{"compound": "orthorhombic Cs₄TaS₄Cl", "space_group": "Pmc2₁, No. 26", "method": "r²SCAN", "calculated density [g/cm3]": 3.49, "decomposition energy (negative if stable) [meV/atom]": 62, "cohesive energy of the solid [eV/atom]": 4.01}
{"compound": "orthorhombic YMoB₄", "space_group": "Pbam, No. 55", "experiment": "volume 10.51 Å³/atom (diffraction)", "method": "r²SCAN", "mean atomic volume [Å^3/atom]": 11}
{"compound": "trigonal VReCl₆", "space_group": "P3̄1c, No. 163", "method": "r²SCAN+U+rVV10", "mean atomic volume [Å^3/atom]": 23}
{"compound": "tetragonal ThMn₂P₂", "space_group": "I4/mmm, No. 139", "method": "r²SCAN", "calculated density [g/cm3]": 7.84, "decomposition energy (negative if stable) [meV/atom]": 76, "cohesive energy of the solid [eV/atom]": 4.79, "electronic DOS g(EF) [per eV per atom]": 0.53}